Calculated properties

MgSn2O3 (Pmmn), sheet, 1 layer; PBEsol+D3(BJ); E_vac − E_CBM 2.41 eV
Pb3CdSeTe3 (Cm), (010) surface, 8.8 Å film; HSE; E_vac − E_CBM 3.77 eV
CeLi₂N₂ (P3̄m1, no. 164), (101̄1) slab, 5.4 Å film; r²SCAN; E_vac − E_CBM 1.85 eV
Sc2Ga3AlN6 (Cmmm), (010) surface, 19.2 Å film; r²SCAN+rVV10; E_vac − E_CBM 3.16 eV
O₅PV, neutral vanadium-site vacancy (v(V)) in a sheet, 28-atom cell; LDA (remark: doubtful); E_vac − E_CBM 7.96 eV
SeSn (P2₁/m, no. 11), 2D form, 2 layers; r²SCAN+rVV10 (remark: doubtful: the cells may differ in a second way, such as a distortion that only some of them made, so their differences needn't come from the stated change); E_vac − E_CBM 3.49 eV [lab value: SeSn (orthorhombic (GeS-type, Pnma)): electron affinity 4.03 eV ((100) face, photoemission plus optical absorption)]
HHoO (F4̄3m, no. 216), (110) slab, 3.7 Å film; PBEsol+SOC; E_vac − E_CBM 3.74 eV
Sr5N2S2 (C2/m), (010) surface, 9.7 Å film; TASK; E_vac − E_CBM 0.35 eV
beta-N₃Na, (101̄0) slab, 6.3 Å film; LAK; E_vac − E_CBM 2.69 eV
Mo₂S₁₀W₃ (Cm, no. 8), 2D form, 1 layer; r²SCAN+D3(BJ)-ATM; E_vac − E_CBM 4.16 eV
NiSe2, sheet; r²SCAN; E_vac − E_CBM 4.94 eV
NiO₈Re₂ (P3̄m1, no. 164), 2D form, 2 layers; HSE; E_vac − E_CBM 4.54 eV